InScY2N4 in #119 by PET-MAD-S 1.6 (machine-learned potential) -> formation enthalpy -1.51 eV/atom
AlFe3O6 in #146 by GGA-PBE -> formation enthalpy -1.67 eV/atom
In3PAs2 in #186 by GGA-PBEsol -> formation enthalpy -0.18 eV/atom
RbCsGe2Cl6 in #123 by GGA-PBE (remark: doubtful: it includes the strain energy of another functional's geometry) -> formation enthalpy -1.35 eV/atom
PbSiC2 in #156, ordering with P3m1 symmetry, 38% of pairs unlike by GGA-PBE -> formation enthalpy 0.84 eV/atom
InNiAgPd in #156 by PET-OMat-S (machine-learned potential) -> formation enthalpy 0.03 eV/atom
InBP2 in #156 by GGA-PBEsol -> formation enthalpy 0.15 eV/atom
CaHfAs2 in R-3m by SCAN (remark: doubtful: it includes the strain energy of another functional's geometry) -> formation enthalpy -1.27 eV/atom
hafnium titanate in #13 by SevenNet-l3i5+D3(BJ) (machine-learned potential) -> formation enthalpy -3.31 eV/atom [experiment: HfTiO4 (orthorhombic alpha-PbO2 type, disordered, Pbcn): formation enthalpy -2034 kJ/mol (powder, 298 K, oxide-melt solution calorimetry with tabulated oxide enthalpies)]
SbBN2 in #12 by LAK (remark: doubtful: it includes the strain energy of another functional's geometry) -> formation enthalpy -0.10 eV/atom
spinel zinc aluminum selenide by WC (remark: doubtful: it includes the strain energy of another functional's geometry) -> formation enthalpy -0.84 eV/atom
Ca3AsCl3 in #221 by r2SCAN meta-GGA -> formation enthalpy -2.30 eV/atom
Pb4SnGe5 in #44 by SCAN -> formation enthalpy 0.18 eV/atom
VNb2Ta2C5 in #44 by PET-OMat-S (machine-learned potential) -> formation enthalpy -0.54 eV/atom
CsSr2AsI2 in P-6m2 by GGA-PBEsol -> formation enthalpy -1.47 eV/atom
CrTiCN in #160 by PET-OMat-S (machine-learned potential) (remark: not the ground state) -> formation enthalpy -0.75 eV/atom
CoMgO2 in #8 by GGA-PBE -> formation enthalpy -1.67 eV/atom
Ru2Co3Ni3 in P-4m2 by PET-OMat-S (machine-learned potential) -> formation enthalpy 0.16 eV/atom
AlB3N2Sb2 in #25 by rev-vdW-DF2 -> formation enthalpy 0.32 eV/atom
Al8CuNi6Pt in #47 by DFT-LDA -> formation enthalpy -0.69 eV/atom
TaSiC2 in P3m1 by GGA-PBEsol -> formation enthalpy 0.12 eV/atom
Na2Hg2CS in P-6m2 by DFT-LDA -> formation enthalpy 0.42 eV/atom
MgSnO2 in Pm by GGA-PBE -> formation enthalpy -1.81 eV/atom
MgBa2Br6 in #164 by BLYP+D3(BJ) (remark: doubtful: it includes the strain energy of another functional's geometry) -> formation enthalpy -2.44 eV/atom